Calculated properties

[r2SCAN] MnP-type PtSi, Mg(Si) defect, sublattice concentration 1/16: density of states within about 0.4 eV of the Fermi level = 0.213 states/eV per atom
[LDA] Sc4AsS2 (space group P21/m), Ge substituting for As, 1 in 4: density of states within about 0.4 eV of the Fermi level = 0.628 states/eV per atom
[BEEF-vdW] body-centered cubic Au, Co(Au) defect, sublattice concentration 1/32: density of states within about 0.4 eV of the Fermi level = 0.382 states/eV per atom, spin polarisation near the Fermi level = -28.85 %, largest spin moment on one atom = 1.674 μB
[r2SCAN] Hf2ZrVS8 (space group P2/m), Cl(S) defect (next to 2 Hf and 1 V), sublattice concentration 1/16: density of states within about 0.4 eV of the Fermi level = 0.172 states/eV per atom, spin polarisation near the Fermi level = 90.19 %, net spin moment of the cell = 3 μB, largest spin moment on one atom = 1.614 μB
[r2SCAN+rVV10] Sc3MnAl3Si2 (space group P31m) (remark: not the ground state): density of states within about 0.4 eV of the Fermi level = 0.472 states/eV per atom, spin polarisation near the Fermi level = -34.87 %, largest spin moment on one atom = 2.643 μB
[r2SCAN+SOC] Ir2Ni (space group Pnma), neutral Ni vacancy, 24-atom cell: density of states within about 0.4 eV of the Fermi level = 1.249 states/eV per atom
[r2SCAN] VNi (space group Pnma), Au(Ni) defect (11-fold site), sublattice concentration 1/16: density of states within about 0.4 eV of the Fermi level = 0.981 states/eV per atom
[r2SCAN] Co2AlSi2 (space group P-3m1), Ga(Si) defect, sublattice concentration 1/18: density of states within about 0.4 eV of the Fermi level = 0.362 states/eV per atom
[PBEsol] Sr3CaIr2Au2In8 (space group Cm): density of states within about 0.4 eV of the Fermi level = 0.467 states/eV per atom, energy of mixing from Sr2IrAuIn4 and Ca2IrAuIn4 in the Amm2 structure = -0.120 meV/atom
[PBEsol] L21 TiCo2Al: density of states within about 0.4 eV of the Fermi level = 0.589 states/eV per atom, spin polarisation near the Fermi level = 36.13 %, largest spin moment on one atom = 0.547 μB, magnetocrystalline anisotropy (positive for an easy axis) = 0.000 meV/atom, magnetocrystalline anisotropy per volume (positive for an easy axis) = 0.000 MJ/m³, orbital moment of the most magnetic element = 0.013 μB [experiment: ordered moment 0.35 μB (for Co)]
[HSE06+D3(BJ)] Ti2Sn3SSe9 (space group P1), neutral S(Se) defect (site 8 of 9), 30 atoms per supercell: density of states within about 0.4 eV of the Fermi level = 0.184 states/eV per atom
[PBEsol] Sc3Ru2Ir (space group P-3m1): density of states within about 0.4 eV of the Fermi level = 0.648 states/eV per atom, shear modulus (Hill average) = 72.27 GPa, Young's modulus (Hill average) = 189.4 GPa, elastic constant C11 = 258.1 GPa, elastic constant C12 = 116.8 GPa, elastic constant C13 = 124.5 GPa